Zr2N (P42/mnm) / DFT (LDA) / volume: 15.4 Å³ per atom
tin monosulfide (No. 156) / DFT (LDA) (remark: doubtful: it relaxed to a cell whose proportions differ from the given one's by over 8%) / volume: 24.2 Å³ per atom [measured: SnS (Pnma): volume = 24.54 Å³/atom (diffraction)]
SiBiS3 (P-31m) / PET-OMAD-S+D3(BJ) (machine-learned potential) / volume: 22.4 Å³ per atom
Sn3TaS5Se3 (No. 6) / BEEF-vdW (remark: doubtful: it relaxed to a cell whose proportions differ from the given one's by over 8%) / volume: 26.7 Å³ per atom
Ta3WSe4Te4 (No. 156) / SCAN+rVV10 / volume: 23.9 Å³ per atom
BaNi2Si2O7 (I4/mmm) / SevenNet-0 (machine-learned potential) (remark: not the ground state) / volume: 10.2 Å³ per atom
Mg3ZnSe4 (R-3m) / DFT-PBEsol / volume: 19.8 Å³ per atom
In2MgGeN4 (No. 121) / DFT (LDA) / volume: 13.2 Å³ per atom
SnNa2TeO6 (No. 146), +2% uniaxial strain along [0001] / MACE-MPA-0 (machine-learned potential) / volume: 13.9 Å³ per atom [measured: unstrained SnNa2TeO6 (P21/c): volume = 11.35 Å³/atom (diffraction)]
Ru3Cr5 (No. 123) / DFT (LDA) / volume: 11.8 Å³ per atom
CoFeSrP2 (No. 119) / MACE-MPA-0 (machine-learned potential) / volume: 16.4 Å³ per atom
MgSb2 (No. 71) / PET-MAD-S 1.6 (machine-learned potential) / volume: 26.2 Å³ per atom